Computed values

Within LDA, Cu3Au-type InNi$_{3}$ is found to have a calculated energy gap of 0.00 eV. As measured, InNi3 (P63/mmc) has a band gap of 0 eV (a metal, no gap).

Within r2SCAN, TaNO (space group C2/m) is found to have a cell parameter a of 13.09 angstrom, a lattice parameter b of 3.864 angstrom, a unit-cell parameter c of 6.732 angstrom, a theoretical density of 8.639 g/cc, a mean distance to the closest neighbouring atom of 1.947 angstrom and an interaxial angle β in the conventional cell of 107.7 degrees. In the lab, it shows a = 12.931, b = 3.874, c = 6.698 Å (powder X-ray diffraction, on the paper's own axes).

A neutral Y vacancy in YScInN3 (space group P2/m) (24-atom cell) was studied in mBEEF, where its total magnetization of the cell equals 3 μ_B and its maximum atom-resolved spin moment equals 0.434 μ_B.

Ru substituting for Ag in alpha′-Ag3In (space group Pm-3m) (1 in 24) was studied in PET-OMat-S (machine-learned potential), where its ΔE$_{sub}$ equals 1.02 eV.

A neutral Ca vacancy (V$_{\mathrm{Ca}}$) in Ca$_{2}$CdI$_{6}$ (space group C2/m) (27-atom supercell, elemental reference states) was studied in r2SCAN+rVV10, where its formation energy equals 7.12 eV.

Within r2SCAN, OPt$_{6}$S$_{7}$ (space group R32) (remark: doubtful: the cell and its end members may not have kept one structure) is found to have a formation energy referenced to the Pm$\bar{3}$n phases of Pt$_{3}$O$_{4}$ and Pt$_{3}$S$_{4}$ of 39.40 meV per atom.

Within HSE12s, neutral antisite Ag on the Ge sublattice (Ag$_{\mathrm{Ge}}$) in Ag$_{2}$GeSnTe$_{4}$ (space group Fmm2) (calculated in a cell of 32 atoms) is found to have a D(E) averaged from about 0.4 eV below to about 0.4 eV above E$_{F}$ of 0.217 states/eV per atom.

A neutral N interstitial in VSe2 (space group P63/mmc) (36-atom cell, V-rich) was studied in SevenNet-0 (machine-learned potential) (remark: doubtful: it includes the strain energy of another functional's geometry), where its formation energy equals 1.41 eV.

Within HSE06, orthorhombic CoLa$_{2}$O$_{4}$ is found to have a D(E) averaged from about 0.4 eV below to about 0.4 eV above E$_{F}$ of 0.001 states/eV per atom and a maximum atom-resolved spin moment of 2.617 μ_B. Experiment gives it an ordered moment of 2.9 μB (for Co).

Within r2SCAN+SOC, a neutral Mo vacancy (V$_{\mathrm{Mo}}$) (site 2 of 4) in Mo$_{15}$Ta (space group Pm$\bar{3}$m) (Ta-rich case, periodic cell with 32 atoms) is found to have a formation energy of 3.30 eV.

As$_{3}$In$_{8}$Sb$_{5}$ (space group Cm) was studied in r2SCAN, where its theoretical density equals 5.567 g/cc, its mean distance to the closest neighbouring atom equals 2.719 angstrom, its cell parameter a equals 14.99 angstrom, its lattice parameter b equals 4.524 angstrom, its unit-cell parameter c equals 15.65 angstrom and its interaxial angle β in the conventional cell equals 100.1 degrees.

C on the N site (C$_{\mathrm{N}}$) (site 2 of 6) in AlGa$_{2}$N$_{3}$ (space group P3m1) (16.7% C doping) was studied in r2SCAN, where its cell parameter a equals 3.156 angstrom, its unit-cell parameter c equals 15.74 angstrom, its avg. dopant–NN distance (4 neighbors) equals 2.014 angstrom and its volumetric strain based on volume per atom equals 2.040 %.